First-principles data

* BiSbTe5 in Cm, -1% uniaxial strain along [010]: GW (G₀W₀@PBEsol) calculated direct band gap 0.809 eV
* CaPbCdO2Br2 in Cm: HSE calculated direct band gap 3.966 eV
* BeCN2 in I-42d, at 3 GPa: r²SCAN0 calculated direct band gap 6.841 eV
* polar orthorhombic HfO2 in Pca2_1, -4.5% uniaxial deformation along [001], cell otherwise fixed: GGA-PBEsol calculated direct band gap 4.425 eV [observed: unstrained HfO2 (monoclinic, P21/c): smallest direct gap 5.61 eV (powder, 300 K, diffuse reflectance)]
* Ag3NbS2TeSe in Cm, biaxial ε∥ = -2%, (001) plane: HSE calculated direct band gap 2.457 eV
* 15R-SiC, ε_[11-20] = -1.6%, uniaxial: MGGAC calculated direct band gap 3.957 eV [observed: unstrained SiC (3C, F-43m): smallest direct gap 6.0 eV (298 K)]
* BaSiN2 in I-42d: HISS calculated direct band gap 4.181 eV [observed: BaSiN2 (Cmce): optical gap 4.1 eV (roughly, at an unstated temperature)]
* zinc-blende CdSe in F-43m, -1.5% uniaxial strain along [111]: r²SCAN calculated direct band gap 0.979 eV [observed: unstrained CdSe (zincblende, F-43m): band gap 1.7 eV (300 K)]